Computed values

Compound & Symmetry & Case & Theory & Result & lab value \\
\hline
3R-MoS2 & - & - & HSE06@PBE & theoretical band gap E_g 1.23 eV & - \\
monoclinic Nb3MoSe6Te2 & Pm & - & rev-vdW-DF2 & enthalpy of formation -0.71 eV atom⁻¹ & - \\
B2 NiAl & - & - & PBE & average volume per atom 12.1 A^3/atom & volume = 11.96 Å³/atom (diffraction) \\
BaTiO3 & Amm2 & -0.75% biaxial strain in the (010) plane & LDA & theoretical lowest direct band-gap energy E_dir 2.338 eV & unstrained BaTiO3 (P4mm): smallest direct gap = 3.05 eV (298 K, optical absorption) \\
monoclinic PtNi3Ge2Si2 & Pm & [010] axis strained uniaxially by -1% & PBEsol & average volume per atom 13.2 A^3/atom & - \\
c-Na3PSe4 & - & - & PBE & minimum optical phonon frequency ω_min at the Γ point (imaginary modes negative) 62.59 1/cm; extraordinary minus ordinary refractive index 0.000 & - \\
trigonal Sr3ZnV2O9 & P-3m1 & - & r2SCAN & net spin moment 0.00 Bohr magnetons per atom & - \\
simple cubic Sn & - & - & RPBE+D3 & theoretical band gap E_g 0.00 eV & Sn (α): band gap = 0.0 eV (0 K, direct) \\